AgHgSI in Pmma (+2.4% biaxial strain in the (001) plane) was studied in DSH, where its computed electronic band gap equals 2.80 eV. As measured, unstrained MgCu2O3 (Pmmn) has a band gap of 1.0 eV. Within PBEsol+DMFT, güggenite (MgCu2O3) (ε_[100] = +0.5%, uniaxial) is found to have a computed electronic band gap of 2.63 eV. When unstrained HfSiO4 (amorphous) is measured, the band gap is 6.0 eV. HfSiO4 in F-43m (-2.4% uniaxial strain along [110]) was studied in HSE06, where its computed electronic band gap equals 6.23 eV. Within DD-r2SCANH, trigonal CaHfN2O8 in P-3 (lattice fixed to that of SrHfN2O8) is found to have a computed electronic band gap of 7.08 eV. Within PBEsol, monoclinic Au3AgSn3 in Cm (under biaxial strain of -1% in the (100) plane) is found to have a computed electronic band gap of 0.00 eV. Within HSE06, Ni5InCu4Bi2 in Cm (on the lattice of Ni5AgCu4Bi2) is found to have a computed electronic band gap of 0.00 eV. In5GaP4Sb2 in Cm (-1.6% biaxial strain in the (001) plane) was studied in HSE06, where its computed electronic band gap equals 0.47 eV. Within PBEsol, tetragonal EuCu2Ga2 in P4/nmm is found to have a computed electronic band gap of 0.00 eV. Within HSE06+D3(BJ), C6H10Se6 in C2 (at 6 GPa) is found to have a computed electronic band gap of 1.56 eV. monoclinic FePS4 in C2/m was studied in HSE06 (remark: doubtful: the run may have ended in a false, metastable or unconverged electronic or spin state), where its computed electronic band gap equals 1.33 eV. monoclinic Zr2VS4Te2 in Cm (applied [010]–[001] shear of +3%) was studied in HSE06+D3(BJ), where its computed electronic band gap equals 0.00 eV. monoclinic RbSc5Te4Se4 in Cm (under biaxial strain of +1.2% in the (001) plane) was studied in HSE06, where its computed electronic band gap equals 1.42 eV. Within HSE06+D3(BJ), trigonal ordered SnS1.25Te0.75 in P3m1 (ε_[1-100] = +2%, uniaxial) is found to have a computed electronic band gap of 0.00 eV. tetragonal ZrTaRu2 in P4/mmm (ε_[100] = +1.2%, uniaxial) was studied in HSE06, where its computed electronic band gap equals 0.00 eV. In the lab, unstrained HfS3 (ZrSe3 type, P21/m) shows an optical gap of 1.95 eV (diffuse reflectance spectroscopy). Within HSE06+D3, HfS3 in P21/m (+1% uniaxial strain along [010]) is found to have a computed electronic band gap of 1.99 eV. In experiments on unstrained Fe3Si (Fm-3m), the band gap is 0 eV (metallic, no gap). Within PBEsol, gupeiite (Fe3Si) (ε_[001] = -2.4%, uniaxial) is found to have a computed electronic band gap of 0.00 eV. orthorhombic Mn3HgS4 in Pmm2 (lattice fixed to that of Cd3HgS4) was studied in LDA, where its computed electronic band gap equals 0.00 eV. cubic AgIn in Pm-3m was studied in PBEsol, where its computed electronic band gap equals 0.00 eV. Within HSE06, orthorhombic NiRuAl3 in Cmmm is found to have a computed electronic band gap of 0.00 eV. Within HISS, tetragonal Cs2MnBr4 in I4/mmm (remark: not the ground state) is found to have a computed electronic band gap of 4.37 eV. C4H6S4 in P21/c was studied in DSH, where its computed electronic band gap equals 2.78 eV. Within HSE06, trigonal IrCoPbO6 in P-31m is found to have a computed electronic band gap of 0.00 eV. When unstrained Nb3Sb (Pm-3n) is measured, the band gap is 0 eV (a metal, no gap). Within r²SCAN, cubic Nb3Sb in Pm-3n (ε_[001] = +1%, uniaxial) is found to have a computed electronic band gap of 0.00 eV. Measurements on unstrained ZnS (6H, P63mc) find a band gap of 3.84 eV. Within MN12-SX, 6H-ZnS (ε_[11-20] = -3%, uniaxial) (remark: doubtful: the result may owe much to the strain of another method's geometry) is found to have a computed electronic band gap of 3.02 eV.